First-principles data

CsRbSrCaAs2 (Pmm2) | PBEsol | cell volume per atom 37.0 Å³/atom
InPS3 (C2/m) | HSE06+D3(BJ) | minimum optical phonon frequency ω_min at the Γ point (imaginary modes negative) -261.8 cm⁻¹
Nb3TiC2Ge2 (P3m1) | optB88-vdW | cell volume per atom 14.4 Å³/atom
stannite Cu2HgGeS4 (I-42m) | AM05 | minimum optical phonon frequency ω_min at the Γ point (imaginary modes negative) 46.35 cm⁻¹
Sc4PS4 (I4/m) | PBEsol | resistivity ρ at 300 K 28.5 μΩ-cm
NbRh2Cu (P4/mmm) | PET-OMat-S (machine-learned potential) | minimum optical phonon frequency ω_min at the Γ point (imaginary modes negative) 129.7 cm⁻¹
AuSbAs (P3m1) | r2SCAN | minimum optical phonon frequency ω_min at the Γ point (imaginary modes negative) 85.04 cm⁻¹
Sc2RuAg2 (I4/mmm) | PBEsol | cell volume per atom 17.2 Å³/atom
Pd3Cu (P4/mmm) | r2SCAN+SOC | cell volume per atom 14.1 Å³/atom
Rb2ZrCl2Br4 (C2/m) | TASK | theoretical E_g^dir 3.919 eV
Au3In (Pm-3m) | SG4 (remark: without LO-TO splitting) | ω_max(Γ) 142 cm⁻¹
Co2NiAl3 (C2/m), -1.5% biaxial strain in the (001) plane | BEEF-vdW | DOS within ~0.2 eV of E_F 0.448 states/eV per atom | strain-induced change in total energy 4.357 meV atom⁻¹ | average in-plane normal stress (+ tensile, − compressive) -3.799 GPa
PbCdSnS3 (P3m1) | PBEsol | single-crystal elastic constant C13 52.56 GPa | single-crystal elastic constant C33 92.49 GPa | single-crystal elastic constant C44 32.38 GPa | Poisson's ratio ν_H in the Hill approximation 0.326 | speed of sound (longitudinal, polycrystalline) 4.000 km s⁻¹ | polycrystalline transverse sound velocity 2.031 km s⁻¹
Mg2CdZnTe4 (Pmm2) | PBEsol | theoretical energy band gap 1.46 eV
LiTiPtTl (F-43m) | r2SCAN | cell volume per atom 16.3 Å³/atom
YScSe2 (R3m) | HISS | cell volume per atom 22.0 Å³/atom
SrNiAuCd (R3m) | r2SCAN | E_f -0.30 eV per atom
K2Al2Se3S (P1) | HSE06+BSE | n_BSE(589 nm) 2.131
PtGaGe (F-43m) | r2SCAN | cell volume per atom 17.7 Å³/atom
Ba6SrCa2Zn3 (Cmm2), ε_biax = +1.5% in the (001) plane | PET-MAD-S 1.6 (machine-learned potential) | strain-induced change in total energy 1.948 meV atom⁻¹ | average in-plane normal stress (+ tensile, − compressive) 0.457 GPa
CaMgAl2 (Fm-3m) | MS2 (remark: doubtful: it includes the strain energy of another functional's geometry) | E_f -0.06 eV per atom
TaCo2 (Cmmm) | HSE12 | cell volume per atom 12.3 Å³/atom [experiment: TaCo2 (Fd-3m): volume 12.59 Å³/atom (diffraction)]
SeP2O6F2 (P-3) | DD-r2SCANH | theoretical energy band gap 6.70 eV
PbSn3Te3Se (Amm2) | HSE06 | theoretical E_g^dir 0.162 eV
Fr5CuO2Te (P4/mmm) | r2SCAN | cell volume per atom 40.3 Å³/atom
NbSnS4 (P2/m) | r2SCAN+D3(BJ) | DOS within ~0.4 eV of E_F 0.359 states/eV per atom | highest Gamma-point phonon wavenumber of the calculated cell 340.8 cm⁻¹
LuP2O4Cl (P4/mmm) | HSE06 | D_calc 5.577 g cm⁻³ | average distance from each atom to its closest neighbor 2.114 angstrom | lattice constant a 3.480 angstrom | cell parameter along the c axis 8.271 angstrom | average of the 4 shortest interatomic distances from the P site 1.927 angstrom
MgBeGe2As4 (I-4) | SOGGA11 | m_e* 0.19 m_e
Ga3Al3TeSe2S3 (P31m), ε_biax = +1% in the (0001) plane | rVV10 | strain-induced change in total energy 1.600 meV atom⁻¹ | average in-plane normal stress (+ tensile, − compressive) 1.009 GPa
Cs4AgAuPAs (Cm) | optB88-vdW | cell volume per atom 35.4 Å³/atom
LiScTe2 (R-3m) | mTASK | theoretical energy band gap 1.52 eV
Zr2AuZn (Cmmm) | PET-OMat-S (machine-learned potential) | shear modulus (VRH average) 39.55 GPa | VRH Young's modulus 105.9 GPa | Poisson's ratio ν_H in the Hill approximation 0.339 | speed of sound (longitudinal, polycrystalline) 4.117 km s⁻¹ | polycrystalline transverse sound velocity 2.032 km s⁻¹ | elastic Debye temperature θ_D 253.3 K